Within DFT (PBEsol), CdPb4S3Te2 (#71) is found to have a V/N of 27.7 Å³ per atom.
SnSi3C (Cm) was studied in DFT (PBEsol), where its V/N equals 17.5 Å³ per atom.
In the lab, AuTi (Pm-3m) shows a volume of 17.23 Å³/atom (diffraction). B19 AuTi martensite was studied in EAM (force field), where its V/N equals 17.9 Å³ per atom.
Within PET-OMat-S (machine-learned potential), InCu3Au4Sn4 (C2/m) is found to have a V/N of 20.0 Å³ per atom.
H4K2Pt (#136) was studied in PET-MAD-S 1.6+D3(BJ) (machine-learned potential), where its V/N equals 17.5 Å³ per atom.
Within r2SCAN meta-GGA, MoV5 (#12) is found to have a V/N of 13.6 Å³ per atom.
HgPbSe4Sn2 (#66) was studied in PET-OMAD-S (machine-learned potential), where its V/N equals 25.9 Å³ per atom.
CoW (#194) was studied in r2SCAN meta-GGA, where its V/N equals 12.9 Å³ per atom.